Computed values

CsCaP [P4/nmm], -0.5% biaxial strain in the (001) plane by DFT (PBEsol) => calculated lowest direct band-gap energy E_dir 1.738 eV
BiNbO4 [C2/c] by HSE06 hybrid DFT (remark: without LO-TO splitting) => ω_max(Γ) 775 1/cm [experiment: BiNbO4 (Pnna): highest zone-centre phonon = 894 cm⁻¹ (powder, Raman scattering at room temperature)]
Ti4AuInC2 [P-6m2] by DFT (PBEsol) => B0 155 GPa
Ta2Co [I4/mcm], biaxial ε∥ = -2%, (110) plane by HSE06 hybrid DFT (remark: doubtful: the average over energy may be far from the value at the Fermi level itself, and can even change the other way) => N(E) within ~0.2 eV of EF 0.595 states/eV per atom
BeCd3S4 [I-42m] by HSE06 hybrid DFT => formation energy per atom -0.82 eV per atom
YPd [Cmcm], -2.4% axial strain in the [010] direction by r2SCAN meta-GGA => maximum first-shell bond length around palladium 3.027 Å, average lateral strain 0.916 %
Li3TaSe4 [P-43m], with the lattice vectors of Li3TaS4 by HSE06 hybrid DFT => average nearest-neighbour interatomic distance 2.455 Å, average nearest-neighbor distance at the 4-coordinate Se site 2.521 Å
ZrAl2 [P6/mmm], -4.5% uniaxial strain along [1-100], other dimensions held by HSE06 hybrid DFT => softest optical mode frequency at q = 0 (negative if unstable) 149.0 1/cm
Sn2TiSiO6 [R3] by r2SCAN+rVV10 => V/N 14.3 Å^3/atom
In2GaAlN2P2 [Amm2] by HSE06 hybrid DFT => calculated energy gap 0.00 eV
Ag2GaBS4 [I-4] by DFT (PBEsol) => n∞ (orientational average) 2.788
Zn4CdS2Te3 [Cm] by DFT (PBEsol) => V/N 25.3 Å^3/atom
MgZn5S4Te2 [Cm], with the lattice vectors of CdZn5S4Te2 by DFT (PBEsol) (remark: doubtful) => total (electronic + ionic) dielectric constant 9.9
Hg4ZnSe2Te3 [R3m] by GAM => C44 10.79 GPa, Poisson's ratio (Hill) 0.333, longitudinal sound velocity vl (polycrystalline) 2.601 km/s, vt (polycrystal) 1.303 km/s, θD from the mean sound velocity 132.7 K
Al2GeS [I-42d], -0.5% biaxial strain in the (110) plane by DFT-LDA => softest optical mode frequency at q = 0 (negative if unstable) 91.37 1/cm
SiSn [P-6m2], +1.6% (0001) biaxial strain, out-of-plane dimension fixed by SOGGA11 => strain energy per atom 5.689 meV per atom, direction-averaged in-plane stress σip (positive for tension) 2.182 GPa